According to rVV10, In2B3N3As2 (No. 160) (at p = 1.5 GPa) has a mean atomic volume of 13.3 A^3/atom.
At the HSEsol level, Na3V6N11 (No. 100) (at p = 2.5 GPa) shows a theoretical electronic band gap of 1.58 eV.
According to vdW-DF, WTa3S3Se5 (No. 6) has a mean atomic volume of 23.0 A^3/atom.
At the revPBE level, AgPbAs (No. 131) (at p = 3 GPa) (remark: doubtful) shows a mean density of states in a window of roughly ±0.2 eV centred on E_F of 0.264 states/eV per atom.
According to DFT (PBE), Na2AgAl3O6 (No. 15) (remark: doubtful: it includes the strain energy of another functional's geometry) has an energy per atom referenced to the C2/m-ordered phase with 67% unlike pairs of -7.072 meV atom⁻¹.
According to mBJ, ScInGa2O6 (No. 146) has a CBM effective mass of 0.40 m_0.
According to DFT (PBE), MgZnO2 (R-3m) (+1% biaxial strain in the (0001) plane) (remark: without LO-TO splitting) has a maximum zone-center phonon frequency (no LO-TO splitting) of 513 cm^-1.
At the PBE0 level, CuGaW2O8 (P2) shows a theoretical electronic band gap of 2.25 eV.
At the DFT (LDA) level, SrCaHf2O6 (I-42m) (-1.2% biaxial strain in the (001) plane) (remark: doubtful) shows a harmonic average of the effective mass of holes over crystal directions of 0.802 m_0.
According to BLYP, Al4HfZrC5 (No. 160) has a mean density of states in a window of roughly ±0.4 eV centred on E_F of 0.150 states/eV per atom.
According to Tersoff (force field), SiC (I-4m2) has a mean atomic volume of 10.7 A^3/atom. Measurements on SiC (R3m) find a volume of 10.35 Å³/atom (diffraction).
According to DFT (LDA), In2Al2PAs3 (R3m) has a volumetric mass density of 4.620 g/cm^3, a mean nearest-neighbour distance of 2.468 Å, a lattice parameter a of 4.088 Å, a c-axis length of 40.18 Å and an Al-site bond length averaged over the 4 nearest neighbours of 2.456 Å.
According to DFT (PBE), hafnium(IV) silicate (No. 65) (+2.4% (100) biaxial strain, out-of-plane dimension fixed) has a mean nearest-neighbour distance of 1.886 Å, a minimum first-shell distance around Si of 1.792 Å and a maximum first-shell bond length around silicon of 1.937 Å.
According to DFT (r2SCAN), Mn2Co3Ni3 (No. 25) (under +4.5% shear between [100] and [001]) has a net spin moment of 1.71 μB/atom.
At the SevenNet-l3i5 (machine-learned potential) level, Na3NbS4 (No. 215) (remark: without LO-TO splitting) shows a maximum zone-center phonon frequency (no LO-TO splitting) of 438 cm^-1.
At the HSE06@PBE level, Tl3BrI2 (P4/mmm) shows a theoretical smallest direct gap of 2.243 eV.
At the DFT (PBEsol) level, TiNiSi4 (No. 166) (under uniaxial strain of +0.5% in the [11-20] direction) shows a mean atomic volume of 14.5 A^3/atom.
According to SevenNet-l3i5 (machine-learned potential), Ga3PAs2 (Imm2) (remark: without LO-TO splitting) has a maximum zone-center phonon frequency (no LO-TO splitting) of 331 cm^-1.
At the RPBE level, rock-salt rubidium iodide (remark: doubtful: the differences between the cells may be largely numerical noise or rounding) shows a CBM effective mass of 0.36 m_0. When RbI (Fm-3m) is measured, the electron mass is 0.72 m_e (polaron mass, cyclotron resonance).
At the DFT (PBE) level, Cd2HgS2Se (No. 156) shows a volumetric mass density of 5.700 g/cm^3, a mean nearest-neighbour distance of 2.591 Å, a lattice parameter a of 4.276 Å, a c-axis length of 10.46 Å and a Hg-site bond length averaged over the 4 nearest neighbours of 2.632 Å.
According to rSCAN, Ge2Ga2O5 (P-3m1) has a theoretical smallest direct gap of 1.237 eV.
At the DFT (PBE) level, Co3NiHf4 (Im-3m) shows a net spin moment of 0.30 μB/atom.
According to PET-MAD-S 1.6 (machine-learned potential), PbGe2S3 (No. 164) has a mean atomic volume of 22.2 A^3/atom.
At the Tersoff (force field) level, ordered Ge0.875Si0.125 (No. 156) ((0001) in-plane biaxial strain of +3%) shows a lowest zone-center optical phonon frequency (negative if imaginary) of 70.37 cm^-1.
At the DFT (PBE) level, PdPt3Ge2Si2 (No. 6) shows a mean atomic volume of 16.1 A^3/atom.
At the DFT (r2SCAN) level, alpha-germanium(II) telluride shows a lowest zone-center optical phonon frequency (negative if imaginary) of 104.3 cm^-1.
According to DFT (r2SCAN), B1 chromium(III) nitride (remark: not the ground state) has a Fermi velocity averaged over the Fermi surface of 2.783 10⁵ m/s, a spin polarisation in the vicinity of the Fermi level of 72.93 % and a maximum local spin moment of 2.870 μ_B. Experimentally, it has an ordered moment of 2.4 μB (for Cr, in the orthorhombic phase below the Néel point, by neutron diffraction).
According to DFT (PBEsol), YTiGe (No. 129) ((001) in-plane biaxial strain of -1.2%) has a theoretical electronic band gap of 0.00 eV.
According to mBJ, Li4PbSe2I2 (No. 123) has a harmonic average of the effective mass of holes over crystal directions of 1.112 m_0.
According to PET-MAD-S 1.6 (machine-learned potential), niobium monophosphide (No. 194) has a G_VRH of 112.4 GPa, an aggregate Young's modulus Y (VRH) of 276.6 GPa, an energy relative to the I41md phase of 61.70 meV atom⁻¹, a VRH Poisson's ratio of 0.230, a polycrystalline longitudinal sound velocity of 7.049 km s⁻¹ and a transverse sound velocity v_t of the polycrystalline aggregate of 4.174 km s⁻¹.
At the DFT (PBEsol) level, PbSi5C3Ge3 (P3m1) (+0.75% uniaxial strain along [1-100]) shows a theoretical electronic band gap of 0.00 eV.
At the SCAN level, MnFe4 (No. 139) shows a mean density of states in a window of roughly ±0.2 eV centred on E_F of 0.827 states/eV per atom, a spin polarisation in the vicinity of the Fermi level of -49.98 % and a maximum local spin moment of 3.012 μ_B.